Compound & Space group & System & Method & Remark & Result & experimental value \\
\hline
orthorhombic SrMg$_3$O$_4$ & Cmmm & - & r²SCAN & without LO-TO splitting & ω$_{max}$(Γ) 597 cm^-1 & - \\
GaAl4N2P3 & I-4m2 & - & r²SCAN & - & mean atomic volume 15.7 Å3/atom & - \\
MgMnO2 & P4/mmm & - & PBEsol & not the ground state & N(E) within ~0.4 eV of E$_F$ 0.257 states/eV per atom; spin polarisation in the vicinity of the Fermi level 9.61 %; largest normal-mode wavenumber at the simulation cell's Brillouin-zone center 483.4 cm^-1; largest single-site spin moment (m$_{max}$) 4.127 Bohr magnetons; Hill-averaged shear modulus G$_H$ 73.44 GPa; Young's modulus (Voigt–Reuss–Hill average) 185.5 GPa & - \\
CoHgC4N4Se3S & P1 & - & PBEsol & - & lowest ω$_{opt}$(Γ) (< 0 if imaginary) 35.93 cm^-1 & - \\
Li2ScTlS2Se2 & P1 & -2.25% uniaxial strain along [010] & r²SCAN & - & lowest ω$_{opt}$(Γ) (< 0 if imaginary) 62.84 cm^-1 & - \\
tetragonal BeZnSe$_2$ & I$\bar{4}$2d & - & HSE06 & - & largest normal-mode wavenumber at the simulation cell's Brillouin-zone center 520.4 cm^-1 & - \\
rhombohedral ordered AlAs$_{0.6}$Sb$_{0.4}$ & R3m & - & PBEsol & - & mean atomic volume 25.3 Å3/atom & - \\
hexagonal Ni$_2$Co$_3$Pd & P$\bar{6}$m2 & (11$\bar{2}$0)-plane biaxial strain: -1% & r²SCAN & - & N(E) within ~0.2 eV of E$_F$ 0.923 states/eV per atom; spin polarisation in the vicinity of the Fermi level -69.99 %; largest single-site spin moment (m$_{max}$) 2.033 Bohr magnetons; E$_{strained}$ − E$_{unstrained}$ 2.213 meV per atom; average in-plane stress (tensile positive) -3.162 GPa & - \\
monoclinic Pb$_2$CrSbO$_6$ & C2/m & - & optPBE-vdW & - & ΔE$_f$ -1.60 eV per atom & - \\
tetragonal WCuAl$_4$ & P4/mmm & - & r²SCAN & - & crystallographic density D$_x$ 5.770 g/cm³; nearest-neighbor distance averaged over all atoms 2.513 Å; length of lattice vector a 3.954 Å; cell length c 6.541 Å; average distance from the W site to its 8 nearest neighbors 2.649 Å & - \\
monoclinic InAl$_3$N$_3$P & Pm & (001)-plane biaxial strain: -0.75% & PBEsol & - & E$_{strained}$ − E$_{unstrained}$ 1.423 meV per atom; average in-plane stress (tensile positive) -2.103 GPa & - \\
trigonal ZrSnSe$_3$Te & P3m1 & - & r2SCAN+rVV10 & - & lowest ω$_{opt}$(Γ) (< 0 if imaginary) 20.30 cm^-1 & - \\
ZnTe & P6422 & -0.8% uniaxial strain along [1-100] & r²SCAN & - & length of lattice vector a 4.272 Å; cell length c 9.739 Å; crystallographic density D$_x$ 6.215 g/cm³; nearest-neighbor distance averaged over all atoms 2.685 Å; minimum first-shell distance around Zn 2.684 Å; maximum first-shell bond length around zinc 2.692 Å & unstrained ZnTe (cubic, F-43m): density 5.636 g/cm³ (single crystal, 298 K) \\
Cr2InB2 & Cmmm & +4.5% uniaxial strain along [010], other dimensions held & PBEsol & - & N(E) within ~0.2 eV of E$_F$ 0.732 states/eV per atom; E$_{strained}$ − E$_{unstrained}$ 14.76 meV per atom; uniaxial normal stress (compression negative) 9.212 GPa & - \\
orthorhombic WRh$_2$ & Immm & - & PET-OMat-S (machine-learned potential) & - & mean atomic volume 14.7 Å3/atom & - \\
trigonal InGa$_5$P$_4$As$_2$ & P3m1 & - & PBEsol & - & transverse sound velocity v$_t$ of the polycrystalline aggregate 3.075 km s⁻¹; θ$_D$ from elastic constants 364.1 K & - \\
thortveitite-type scandium pyrogermanate & C2/m & +3% (100) biaxial strain, out-of-plane dimension fixed & r2SCAN+D3(BJ)-ATM & - & direction-averaged optical dielectric constant 3.604; isotropically averaged refractive index n(λ → ∞) 1.898 & unstrained Sc2Ge2O7 (C2/m): refractive index 1.847 \\
orthorhombic carbon subsulfide & Cmce & pressure: 0.5 GPa & LDA & doubtful: it relaxed to a cell whose proportions differ from the given one's by over 8% & computed minimum direct band gap 1.016 eV & - \\
HZnOF & Pnma & - & DD-RSH-CAM & - & computed energy gap 7.72 eV & HZnOF (Pna21): optical gap 3.6 eV (298 K, direct transition assumed, UV-Vis Tauc plot) \\
tetragonal AuCuZnAl & P4mm & - & PBEsol & - & lowest ω$_{opt}$(Γ) (< 0 if imaginary) 87.43 cm^-1 & - \\
tetragonal CdHg$_2$Te$_3$ & I$\bar{4}$m2 & - & r²SCAN & - & length of lattice vector a 4.651 Å; cell length c 19.65 Å; crystallographic density D$_x$ 7.003 g/cm³; nearest-neighbor distance averaged over all atoms 2.842 Å & - \\
monoclinic ordered Cd$_{0.5}$Hg$_{0.5}$Se & Cm & (001)-plane biaxial strain: +0.75% & r²SCAN & - & computed minimum direct band gap 0.164 eV & - \\
TiNi4Ga & Cmmm & on the lattice of ScNi4Ga & BEEF-vdW & - & N(E) within ~0.2 eV of E$_F$ 0.954 states/eV per atom & - \\
monoclinic PtAu$_2$ & C2/m & -2.4% strain applied along the [100] axis & EAM (force field) & - & mean atomic volume 17.2 Å3/atom & - \\
cubic perovskite cesium magnesium trichloride & Pm$\bar{3}$m & - & PET-OMAD-S (machine-learned potential) & - & Hill-averaged shear modulus G$_H$ 21.56 GPa; Young's modulus (Voigt–Reuss–Hill average) 53.56 GPa; elastic stiffness coefficient c$_{11}$ 62.50 GPa; elastic stiffness coefficient c$_{12}$ 20.71 GPa; elastic stiffness coefficient c$_{44}$ 22.00 GPa; Hill-averaged Poisson ratio 0.242 & - \\
tetragonal Na$_2$TlNbO$_4$ & I$\bar{4}$2m & (001)-plane biaxial strain: -2% & LDA & - & mean atomic volume 15.4 Å3/atom & - \\
tetragonal Sr$_2$FeO$_2$F$_2$ & I4/mmm & - & r2SCAN-L & - & computed energy gap 0.00 eV & - \\
trigonal Ca$_2$H$_3$Cl & P$\bar{3}$m1 & - & r²SCAN & - & mean atomic volume 14.0 Å3/atom & - \\
tetragonal MgSc$_2$Zr & P4mm & - & LAK & - & computed energy gap 0.00 eV & - \\
LiMgPdSn-type CrFeCoGa & - & - & LDA & - & magnetic moment per atom 0.50 μB per atom & saturation moment per atom 0.5175 μB (cubic quaternary Heusler, LiMgPdSn type, 8 K, magnetisation isotherm) \\
BaSr2SiO5 & Fmmm & - & r²SCAN & - & ΔE$_f$ -3.15 eV per atom & - \\
rhombohedral CrNiO$_3$ & R$\bar{3}$ & - & r²SCAN & without LO-TO splitting & ω$_{max}$(Γ) 650 cm^-1 & - \\